## CdHg2Zn3Te6 in Cm, neutral Zn vacancy (site 1 of 3), 36-atom cell
HSE06 results
computed maximum gap around the Fermi energy: 1.218 eV
computed E<sub>LUMO</sub> − E<sub>HOMO</sub>: 0.000 eV

## ordered Sn<sub>0.25</sub>Ge<sub>0.75</sub>S<sub>0.5</sub>Te<sub>0.5</sub> in Pm
HSE06 results
computed maximum gap around the Fermi energy: 0.416 eV
computed E<sub>LUMO</sub> − E<sub>HOMO</sub>: 0.416 eV

## CdPbSe<sub>4</sub>Sn<sub>2</sub> in Pmmm
r²SCAN0 results
remark: doubtful: the k-mesh, or the interpolation on it, may be too coarse
computed maximum gap around the Fermi energy: 0.318 eV
computed E<sub>LUMO</sub> − E<sub>HOMO</sub>: 0.318 eV

## F<sub>6</sub>RhZn in R-3
r²SCAN+rVV10 results
computed maximum gap around the Fermi energy: 1.818 eV
computed E<sub>LUMO</sub> − E<sub>HOMO</sub>: 0.346 eV

## AlGaInN<sub>3</sub> in Cc
evGW@r²SCAN results
computed maximum gap around the Fermi energy: 3.148 eV
computed E<sub>LUMO</sub> − E<sub>HOMO</sub>: 3.148 eV

## ordered In<sub>0.2</sub>Ga<sub>0.2</sub>Al<sub>0.6</sub>Sb in Imm2, neutral Sb self-interstitial, 50-atom simulation cell
r2SCAN results
computed maximum gap around the Fermi energy: 0.257 eV
computed E<sub>LUMO</sub> − E<sub>HOMO</sub>: 0.000 eV

## AuF<sub>5</sub>Mg in P-1, neutral Mg self-interstitial, 28-atom simulation cell
optB86b-vdW results
computed maximum gap around the Fermi energy: 1.563 eV
computed E<sub>LUMO</sub> − E<sub>HOMO</sub>: 0.717 eV

## HfO<sub>6</sub>V<sub>2</sub> in C2/m, Al atom occupying a vanadium lattice site, 1-in-6 replacement
r²SCAN+rVV10 results
remark: doubtful
computed maximum gap around the Fermi energy: 1.659 eV

## β-MgMoO4 in C2/m, Na substituting for Mg (site 1 of 2), 1 in 8
optB86b-vdW results
computed maximum gap around the Fermi energy: 3.124 eV
computed E<sub>LUMO</sub> − E<sub>HOMO</sub>: 0.426 eV
expt.: undoped MgMoO4 (C2/m): band gap = 4.97 eV (single crystal, optical absorption edge)

## Y2In3Al3N8 in P-4, neutral In-on-Al antisite (site 1 of 2), 32-atom cell
LAK results
computed maximum gap around the Fermi energy: 1.732 eV
computed E<sub>LUMO</sub> − E<sub>HOMO</sub>: 1.732 eV

## GeO<sub>4</sub>Sr<sub>2</sub> in Fddd, In atom occupying a Ge lattice site, 1-in-4 replacement
r²SCAN+rVV10 results
computed maximum gap around the Fermi energy: 3.532 eV
computed E<sub>LUMO</sub> − E<sub>HOMO</sub>: 0.076 eV

## Hf<sub>2</sub>O<sub>9</sub>Pb<sub>3</sub>Ti in P3m1, vanadium atom occupying a Hf lattice site (site 1 of 2), 1-in-4 replacement
HSE06 results
computed maximum gap around the Fermi energy: 3.091 eV
computed E<sub>LUMO</sub> − E<sub>HOMO</sub>: 3.091 eV
net spin magnetic moment per cell: 1 μB
maximum local spin moment: 0.992 μB

## BaCs<sub>2</sub>Sn<sub>2</sub>Te<sub>4</sub> in C2/m, neutral Sn on the Te site (7-fold site), 27-atom simulation cell
sX-LDA results
computed maximum gap around the Fermi energy: 0.531 eV
computed E<sub>LUMO</sub> − E<sub>HOMO</sub>: 0.531 eV
net spin magnetic moment per cell: 2 μB
maximum local spin moment: 0.703 μB

## Y2SiMoO8 in C2
DD-RSH-CAM results
computed maximum gap around the Fermi energy: 4.726 eV
computed E<sub>LUMO</sub> − E<sub>HOMO</sub>: 4.726 eV

## In<sub>3</sub>N<sub>7</sub>Sc<sub>3</sub>Y in Cm, neutral Y on the Sc site (site 2 of 3), 42-atom simulation cell
r²SCAN+D3(BJ)-ATM results
computed maximum gap around the Fermi energy: 1.828 eV
computed E<sub>LUMO</sub> − E<sub>HOMO</sub>: 1.828 eV

## beta-O<sub>3</sub>Te, Ir atom occupying a Te lattice site, 1-in-8 replacement
r²SCANh results
computed maximum gap around the Fermi energy: 1.535 eV
computed E<sub>LUMO</sub> − E<sub>HOMO</sub>: 1.535 eV
net spin magnetic moment per cell: 3 μB
maximum local spin moment: 1.496 μB
expt.: undoped O3Te (VF3-type rhombohedral (phase I, beta-O3Te), R-3c): band gap = 3.25 eV (powder)

## Be<sub>2</sub>CuGaSe<sub>4</sub> in I-42m
DD-r²SCANH results
computed maximum gap around the Fermi energy: 2.859 eV
computed E<sub>LUMO</sub> − E<sub>HOMO</sub>: 2.859 eV

## InN<sub>7</sub>Sc<sub>6</sub> in R-3, neutral Sc monovacancy, 28-atom simulation cell
HSE06 results
remark: doubtful: the moment doesn't fit the electron count, so bands are partly filled on this k-mesh
computed maximum gap around the Fermi energy: 1.309 eV
computed E<sub>LUMO</sub> − E<sub>HOMO</sub>: 0.000 eV
net spin magnetic moment per cell: 2.25 μB
maximum local spin moment: 0.442 μB

## Li<sub>2</sub>O in P4<sub>2</sub>/mnm, N atom occupying an O lattice site, 1-in-8 replacement
SCAN results
remark: doubtful
computed maximum gap around the Fermi energy: 1.563 eV
expt.: undoped Li2O (Fm-3m): band gap = 8.0 eV

## HgTe in P3<sub>2</sub>21
LDA results
computed maximum gap around the Fermi energy: 0.361 eV
computed E<sub>LUMO</sub> − E<sub>HOMO</sub>: 0.361 eV
expt.: HgTe (F-43m): band gap = 0 eV (a semimetal, at an unstated temperature)

## As<sub>2</sub>Ga<sub>3</sub>N in C222<sub>1</sub>
HSE06 results
computed maximum gap around the Fermi energy: 1.042 eV
computed E<sub>LUMO</sub> − E<sub>HOMO</sub>: 1.042 eV

## P<sub>2</sub>S<sub>7</sub> in P-1, neutral P monovacancy (site 1 of 2), 36-atom simulation cell
TPSSh results
computed maximum gap around the Fermi energy: 1.255 eV
computed E<sub>LUMO</sub> − E<sub>HOMO</sub>: 1.255 eV
net spin magnetic moment per cell: 1 μB
maximum local spin moment: 0.346 μB

## AsB<sub>8</sub>N<sub>3</sub>P<sub>4</sub> in Pmm2, Al atom occupying a B lattice site (site 1 of 6), 1-in-32 replacement
HSE06 results
computed maximum gap around the Fermi energy: 0.598 eV
computed E<sub>LUMO</sub> − E<sub>HOMO</sub>: 0.598 eV

## Ga<sub>4</sub>HgP<sub>4</sub>Se in Cm, As atom occupying a P lattice site (site 1 of 4), 1-in-12 replacement
HSE06 results
computed maximum gap around the Fermi energy: 1.586 eV
computed E<sub>LUMO</sub> − E<sub>HOMO</sub>: 1.586 eV